Computed values

MACE-MPA-0 (machine-learned potential) gives cubic Ni₄In₇Sn in #215 a shear sound speed (polycrystalline) of 2.132 km/s and a Debye temperature (elastic) of 259.6 K.

Measurements on Fe2CoGa (L2_1, Fm-3m) find a saturation moment per atom of 1.27 μB. LDA gives cubic Fe₂CoGa in #216 a net magnetization of 1.42 μB per atom.

HSE06 predicts that orthorhombic In₃AlSbP₃ in #25 (remark: without LO-TO splitting) has a highest phonon wavenumber at q = 0 (without LO–TO splitting) of 395 cm^-1.

r2SCAN predicts that Sr3S2Te in P-3m1 has a harmonic average of the effective mass of holes over crystal directions of 0.567 m0.

r2SCAN gives rhombohedral BaMgBiBr in #166 a harmonic average of the effective mass of holes over crystal directions of 0.387 m0.

PET-OMat-S (machine-learned potential) predicts that Ba3SrC8 in C2 has a Hill-averaged shear modulus GH of 10.27 GPa, a modulus of elasticity (Hill average) of 28.39 GPa, an ω_max(Γ) of the simulation cell of 1859 cm^-1, a mixing energy relative to BaC₂ and SrC₂ in the C2/c structure of 4.414 meV per atom, a Poisson's ratio νH in the Hill approximation of 0.382 and a longitudinal sound velocity vl (polycrystalline) of 3.848 km/s.

MACE-MPA-0 (machine-learned potential) predicts that Mo2PtRh in I4/mmm has a softest optical mode frequency at q = 0 (negative if unstable) of 108.5 cm^-1.

Measurements on MnFe2Si (Fm-3m) find a saturation moment per atom of 0.525 μB (magnetization). AM05 gives L21 MnFe₂Si a net magnetization of 0.75 μB per atom.